Simulation summary

According to RPBE, Ta2Be [I4/mcm] (remark: not checked against measurements) has a total EPC strength λ of 0.494, a transport e-ph coupling strength in the a direction, λ_tr,a of 0.523, a λ_tr along the c axis of 0.492 and an ω_ln (log-averaged phonon frequency) of 15.0 meV. According to r2SCAN, beta-lithium aluminide [Fd-3m] (remark: not checked against measurements) has a total EPC strength λ of 0.224, a transport e-ph coupling strength λ_tr of 0.253 and an ω_ln (log-averaged phonon frequency) of 21.4 meV. According to r2SCAN, hexagonal LiIr [P-6m2] (remark: not checked against measurements) has a total EPC strength λ of 0.363, a transport e-ph coupling strength in the a direction, λ_tr,a of 0.558, a λ_tr along the c axis of 0.441 and an ω_ln (log-averaged phonon frequency) of 14.2 meV. According to PBEsol, half-Heusler NiZnSb (remark: not checked against measurements) has a total EPC strength λ of 0.307, a transport e-ph coupling strength λ_tr of 0.306 and an ω_ln (log-averaged phonon frequency) of 14.1 meV. At the r2SCAN level, tetragonal CaNi₂Si₂ [I4/mmm] (remark: not checked against measurements) shows a total EPC strength λ of 0.340, a transport e-ph coupling strength in the a direction, λ_tr,a of 0.398, a λ_tr along the c axis of 0.337 and an ω_ln (log-averaged phonon frequency) of 20.6 meV. In the lab, Li (phase not stated) shows an electron–phonon coupling constant of 0.4 (recommended thermodynamic lambda). At the PBEsol level, cubic metallic lithium (Li) [Im-3m] (remark: not checked against measurements) shows a total EPC strength λ of 0.456, a transport e-ph coupling strength λ_tr of 0.542 and an ω_ln (log-averaged phonon frequency) of 15.5 meV. At the r²SCAN + spin-orbit coupling level, C14 ReBe₂ (remark: not checked against measurements) shows a total EPC strength λ of 0.467, a transport e-ph coupling strength in the a direction, λ_tr,a of 0.466, a λ_tr along the c axis of 0.477 and an ω_ln (log-averaged phonon frequency) of 25.2 meV. According to PBEsol, hexagonal Ti₂InC [P6₃/mmc] (remark: not checked against measurements) has a total EPC strength λ of 0.125, a transport e-ph coupling strength in the a direction, λ_tr,a of 0.144, a λ_tr along the c axis of 0.133 and an ω_ln (log-averaged phonon frequency) of 30.6 meV. At the RPBE level, TaPd2 [Immm] (remark: not checked against measurements) shows a total EPC strength λ of 0.461, a transport e-ph coupling strength in the a direction, λ_tr,a of 0.558, a λ_tr along the b axis of 0.399, a λ_tr along the c axis of 0.394 and an ω_ln (log-averaged phonon frequency) of 11.2 meV. According to r²SCAN + spin-orbit coupling, tetragonal ZrCo₂Si₂ [I4/mmm] (remark: not checked against measurements) has a total EPC strength λ of 0.214, a transport e-ph coupling strength in the a direction, λ_tr,a of 0.239, a λ_tr along the c axis of 0.221 and an ω_ln (log-averaged phonon frequency) of 25.1 meV. At the RPBE level, Pd2Be [I4/mmm] (remark: not checked against measurements) shows a total EPC strength λ of 0.166, a transport e-ph coupling strength in the a direction, λ_tr,a of 0.147, a λ_tr along the c axis of 0.181 and an ω_ln (log-averaged phonon frequency) of 19.0 meV. Measurements on LuOs2 (P63/mmc) find an electron–phonon coupling constant of 0.59 (hexagonal Laves C14, MgZn2-type, by McMillan's formula, heat capacity with McMillan inversion). At the PBEsol level, hexagonal Laves phase LuOs₂ (remark: not checked against measurements) shows a total EPC strength λ of 0.984, a transport e-ph coupling strength in the a direction, λ_tr,a of 0.973, a λ_tr along the c axis of 0.950 and an ω_ln (log-averaged phonon frequency) of 12.2 meV. Experimentally, PtBi (P63/mmc) has an electron–phonon coupling constant of 0.5264 (single crystal, by McMillan's formula, McMillan relation from measured Tc and calorimetric Debye temperature). According to r2SCAN, NiAs-type platinum monobismuthide [P6₃/mmc] (remark: not checked against measurements) has a total EPC strength λ of 0.521, a transport e-ph coupling strength in the a direction, λ_tr,a of 0.496, a λ_tr along the c axis of 0.551 and an ω_ln (log-averaged phonon frequency) of 7.85 meV. According to r2SCAN, tetragonal CaNi₂P₂ [I4/mmm] (remark: not checked against measurements) has a total EPC strength λ of 0.283, a transport e-ph coupling strength in the a direction, λ_tr,a of 0.354, a λ_tr along the c axis of 0.251 and an ω_ln (log-averaged phonon frequency) of 22.0 meV. According to r2SCAN, cubic osmium monosilicide (OsSi) [Pm-3m] (remark: not checked against measurements) has a total EPC strength λ of 0.186, a transport e-ph coupling strength λ_tr of 0.170 and an ω_ln (log-averaged phonon frequency) of 16.3 meV. At the RPBE level, tetragonal YAu₂ [I4/mmm] (remark: not checked against measurements) shows a total EPC strength λ of 0.224, a transport e-ph coupling strength in the a direction, λ_tr,a of 0.245, a λ_tr along the c axis of 0.208 and an ω_ln (log-averaged phonon frequency) of 8.91 meV. In experiments on Rh (Fm-3m), the electron–phonon coupling constant is 0.27 (empirical, from tunnelling, Tc and specific heat). At the r2SCAN level, metallic rhodium (Rh) (remark: not checked against measurements) shows a total EPC strength λ of 0.413, a transport e-ph coupling strength λ_tr of 0.442 and an ω_ln (log-averaged phonon frequency) of 21.2 meV. According to r²SCAN + spin-orbit coupling, cubic Li₂RhAl [F-43m] (remark: not checked against measurements) has a total EPC strength λ of 0.297, a transport e-ph coupling strength λ_tr of 0.314 and an ω_ln (log-averaged phonon frequency) of 19.8 meV. According to r2SCAN, PdBi [P63/mmc] (remark: not checked against measurements) has a total EPC strength λ of 0.463, a transport e-ph coupling strength in the a direction, λ_tr,a of 0.463, a λ_tr along the c axis of 0.497 and an ω_ln (log-averaged phonon frequency) of 7.81 meV. According to r2SCAN, D022 VNi₃ (remark: not checked against measurements) has a total EPC strength λ of 0.189, a transport e-ph coupling strength in the a direction, λ_tr,a of 0.205, a λ_tr along the c axis of 0.188 and an ω_ln (log-averaged phonon frequency) of 24.9 meV. At the r²SCAN + spin-orbit coupling level, cubic LiPtGa₂ [Fm-3m] (remark: not checked against measurements) shows a total EPC strength λ of 0.503, a transport e-ph coupling strength λ_tr of 0.491 and an ω_ln (log-averaged phonon frequency) of 11.0 meV. At the RPBE level, cubic LiPdIn₂ [Fm-3m] (remark: not checked against measurements) shows a total EPC strength λ of 0.410, a transport e-ph coupling strength λ_tr of 0.425 and an ω_ln (log-averaged phonon frequency) of 8.61 meV. According to RPBE, cubic ScNi₂Ga [Fm-3m] (remark: not checked against measurements; the phonons aren't converged) has a total EPC strength λ of 0.457, a transport e-ph coupling strength λ_tr of 0.515 and an ω_ln (log-averaged phonon frequency) of 11.0 meV. At the r2SCAN level, Al8Mo3 [C2/m] (remark: not checked against measurements; it has a gap in HSE06, so may be no metal) shows a total EPC strength λ of 0.0701, a xx component of the transport electron-phonon coupling constant λ_tr (along a) of 0.0578, a yy component of the transport electron-phonon coupling constant λ_tr (along b) of 0.0577, a transport electron–phonon coupling strength λ_tr^zz of 0.0555 and an ω_ln (log-averaged phonon frequency) of 29.1 meV. According to r²SCAN + spin-orbit coupling, L12 YIn₃ (remark: not checked against measurements) has a total EPC strength λ of 0.544, a transport e-ph coupling strength λ_tr of 0.547 and an ω_ln (log-averaged phonon frequency) of 11.1 meV. At the r²SCAN + spin-orbit coupling level, cubic LiAg₂Al [Fm-3m] (remark: not checked against measurements) shows a total EPC strength λ of 0.301, a transport e-ph coupling strength λ_tr of 0.313 and an ω_ln (log-averaged phonon frequency) of 15.5 meV. At the RPBE level, tetragonal ditantalum silicide (Ta₂Si) [I4/mcm] (remark: not checked against measurements) shows a total EPC strength λ of 0.386, a transport e-ph coupling strength in the a direction, λ_tr,a of 0.405, a λ_tr along the c axis of 0.412 and an ω_ln (log-averaged phonon frequency) of 14.6 meV. According to r2SCAN, CsCl-type nickel monoaluminide (remark: not checked against measurements) has a total EPC strength λ of 0.269, a transport e-ph coupling strength λ_tr of 0.314 and an ω_ln (log-averaged phonon frequency) of 20.2 meV. At the r2SCAN level, tetragonal Pd₅AgP [P4/mmm] (remark: not checked against measurements) shows a total EPC strength λ of 0.203, a transport e-ph coupling strength in the a direction, λ_tr,a of 0.206, a λ_tr along the c axis of 0.221 and an ω_ln (log-averaged phonon frequency) of 14.5 meV. At the r²SCAN + spin-orbit coupling level, MoPt [Pmma] (remark: not checked against measurements) shows a total EPC strength λ of 0.409, a transport e-ph coupling strength in the a direction, λ_tr,a of 0.414, a λ_tr along the b axis of 0.570, a λ_tr along the c axis of 0.385 and an ω_ln (log-averaged phonon frequency) of 19.0 meV. At the PBEsol level, NiAs-type PtPb (remark: not checked against measurements) shows a total EPC strength λ of 0.773, a transport e-ph coupling strength in the a direction, λ_tr,a of 0.647, a λ_tr along the c axis of 0.723 and an ω_ln (log-averaged phonon frequency) of 7.21 meV. At the PBEsol level, CsCl-type ScAg (remark: not checked against measurements) shows a total EPC strength λ of 0.374, a transport e-ph coupling strength λ_tr of 0.472 and an ω_ln (log-averaged phonon frequency) of 9.84 meV.